Calculated properties

Compound; experimental value; Theory; Heat of formation [eV per atom]
C49-titanium disilicide; TiSi2 (Fddd): formation enthalpy -160 kJ/mol (mass spectrometry); PBEsol; -0.67